Simulation summary

r2SCAN+rVV10 gives Cs3As (P63cm) a unit cell dimension a of 10.652 Å and a unit-cell edge length c of 11.097 Å. In experiments on it, a = 10.783, c = 11.147 Å (293 K, diffraction). r2SCAN+D4 predicts that AgPd(IO3)3 (P-1) has a ΔE$_f$ of -0.34 eV per atom. revTPSS predicts that tetragonal iron(II) telluride (#129) has a net magnetic moment μ of 0.99 μ_B/atom. mBJ predicts that antifluorite magnesium silicide (single point on the r2SCAN geometry) has a calculated band gap of 0.60 eV. When it is measured, the band gap is 0.77 eV (extrapolated to 0 K). RPBE gives hexagonal BaFe$_{12}$O$_{19}$ (barium ferrite) (#194) a unit cell dimension a of 5.948 Å and a unit-cell edge length c of 23.620 Å. In experiments on it, a = 5.9, c = 23.2 Å (magnetoplumbite, M, 298 K). HSE06, corrected for spin-orbit coupling gives cubic Au$_2$HfAl (#225) a ΔE$_f$ of -0.55 eV per atom. PBEsol gives hexagonal Hf$_5$Sn$_3$ (#193) a unit cell dimension a of 8.347 Å and a unit-cell edge length c of 5.656 Å. As measured, it has a = 8.39 Å (Mn5Si3 type). rVV10 gives eulytine (bismuth orthosilicate) a B$_0$ of 69 GPa. revPBE gives calcite-type manganese(II) carbonate an atomic volume of 11.0 A^3/atom. When it is measured, the volume is 10.29 Å³/atom (295 K, diffraction). r2SCAN+rVV10 predicts that tetragonal LuAu$_2$ (#139) has a cohesion energy of 4.99 eV per atom. B3LYP predicts that L21 Cu$_2$NiSn has an atomic volume of 14.5 A^3/atom. Measurements on Cu2NiSn (Fm-3m) find a volume of 13.26 Å³/atom (diffraction). BLYP predicts that L12 ScPt$_3$ (#221) has a net magnetic moment μ of 0.00 μ_B/atom. G0W0 from r2SCAN, plus r2SCAN's shift by spin-orbit coupling gives orthorhombic CsLu$_7$Se$_{11}$ (#64) (r2SCAN+rVV10 optimized structure) a calculated band gap of 2.70 eV. AM05 predicts that KLuW2O8 (C2/c) has a calculated band gap of 3.50 eV. r2SCANh predicts that tetragonal TiRh (#123) has a unit cell dimension a of 2.945 Å and a unit-cell edge length c of 6.818 Å. Measurements on it find a = 4.173 Å (CuAu type). G0W0 from r2SCAN predicts that LiSrBO3 (P21/c) (on the r2SCAN structure) has a calculated band gap of 7.52 eV. When LiSrBO3 (P21/c) is measured, the optical gap is 5.81 eV (powder, sol-gel phosphor host, Gd-doped samples studied, diffuse reflectance).